DFT results

crystal & space group & case & theory & volume [Å³/atom] & experimental value \\
\hline
MgScZn & P4/nmm & - & PET-OMat-S (machine-learned potential) & 20.2 & - \\
Au3Ni4 & C2/m & FM ordering & DFT (PBEsol) & 13.2 & - \\
FeCo2NiPd & P1 & - & PET-OMat-S (machine-learned potential) & 12.0 & - \\
Lu2CS & R-3m & - & DFT (PBEsol) & 16.8 & - \\
K2TlInSb2 & Cm & - & TPSSh & 37.9 & - \\
U3Si2Ge2 & I4/mmm & - & DFT (PBEsol) & 18.8 & - \\
MnPtPd2 & P4/mmm & - & DFT (r2SCAN) & 14.9 & - \\
HfPdNiAl & P-6m2 & - & DFT (r2SCAN) & 15.5 & - \\
MnIr4CuGa2 & P4/mmm & - & DFT (PBEsol) & 13.3 & - \\
YbGa2P2 & P-3m1 & - & MACE-MPA-0 (machine-learned potential) & 20.4 & - \\
Y3CuAg2Sn3 & P-62m & - & DFT (r2SCAN) & 22.7 & - \\
Cu2NiSn & R3m & at 2.5 GPa & PET-OMat-S (machine-learned potential) & 13.6 & Cu2NiSn (Fm-3m) at ambient pressure: volume 13.26 Å³/atom (diffraction) \\
YIr2Si2 & P4/nmm & +1.2% uniaxial strain along [001] & DFT (PBEsol) & 16.4 & unstrained YIr2Si2 (P4/nmm): volume 16.12 Å³/atom (293 K, diffraction) \\
Ru3Ir4Co & Amm2 & - & MACE-MPA-0 (machine-learned potential) & 13.9 & - \\
LiAlSiGeO6 & P2 & - & DFT (r2SCAN) & 13.9 & - \\
Cu3Ti-type Cu3Sn & - & -1.2% uniaxial deformation along [010] & DFT (r2SCAN) & 14.0 & unstrained Cu3Sn (Pmmn): volume 14.05 Å³/atom (diffraction) \\
Zn2Hg2Se3S & Pm & - & hybrid DFT (HSE06) & 25.3 & - \\
Ca2CuGe2 & C2/m & +0.5% uniaxial deformation along [100] & PET-OMat-S (machine-learned potential) & 21.7 & - \\
CsBe4As3 & P4/mmm & -1.5% uniaxial strain along [001] & mBEEF & 18.8 & - \\
Al5GaSb5As & P1 & - & PET-OMAD-S+D3(BJ) (machine-learned potential) & 27.0 & - \\
Ca8InN4 & R-3m & - & DFT (PBEsol) & 25.3 & - \\
TiSn2NbTe8 & P3m1 & - & BEEF-vdW & 31.5 & - \\
Pb4Fe3O8F & P4/mmm & at 3 GPa & BEEF-vdW & 14.1 & - \\
HgGaCl4 & P-1 & - & SevenNet-0+D3(BJ) (machine-learned potential) & 27.5 & - \\
Sc2CrCo3 & R-3m & - & hybrid DFT (HSE06) & 13.3 & - \\
Cs2NaNF6 & Fm-3m & at 6 GPa & WC & 13.9 & - \\
Fe3Al2Si & P-3m1 & (0001)-plane biaxial strain: +1% & DFT (r2SCAN) & 11.2 & - \\
InSbH6 & Fm-3m & - & DFT (PBEsol) & 15.1 & - \\
AlGa3P2As2 & R3m & - & DFT (r2SCAN) & 21.5 & - \\
rock-salt GaTe & Fm-3m & +0.75% uniaxial strain along [001] & DFT (r2SCAN) & 25.2 & unstrained GaTe (C2/m): volume 29.94 Å³/atom (diffraction) \\
MgB2GeO6 & R-3 & - & DFT (PBEsol) & 8.8 & - \\
HfPd7 & Fm-3m & at 6 GPa & GFN1-xTB (tight binding) & 16.1 & - \\